compound	symmetry	experiment	method	volume [Å³/atom]
Li<sub>2</sub>Al<sub>2</sub>TiSi<sub>3</sub>O<sub>12</sub>	#1	-	r²SCAN	10.3
ordered Cs<sub>0.5</sub>K<sub>0.5</sub>Si	#142	-	r2SCAN+rVV10	33.6
FePd	#10	-	r²SCAN	13.7
InTe	#12	InTe (Fm-3m): volume 29.22 Å³/atom (diffraction)	r²SCAN	38.1
Zr<sub>8</sub>Ge<sub>8</sub>Sb<sub>2</sub>AsTe<sub>5</sub>	#99	-	r²SCAN	21.3
Lu2Hf2WSi4	Pnma	-	r²SCAN	17.8
CaLaMgGaO<sub>5</sub>	#19	-	HSE	13.1
Ti<sub>2</sub>AuGa<sub>5</sub>	#123	-	r²SCAN	15.7
LaCo<sub>2</sub>Al<sub>9</sub>	#191	-	GGA-PBEsol	16.9
Ta<sub>24</sub>Os<sub>5</sub>Ir<sub>3</sub>	#204	-	r²SCAN	16.9
CuMgZnAlSe4	I-4	-	r²SCAN	23.0
CsRbS	Pnma	-	rev-vdW-DF2	36.6
TlGa<sub>8</sub>Al<sub>7</sub>As<sub>16</sub>	#121	-	HSE	23.3
Ni<sub>2</sub>GeSb	#187	-	r²SCAN	15.4
ZnUHf<sub>22</sub>O<sub>24</sub>N<sub>16</sub>	#6	-	r2SCANh	13.9
Cs<sub>2</sub>Na<sub>2</sub>HfO<sub>4</sub>	#72	-	r2SCAN+rVV10	19.8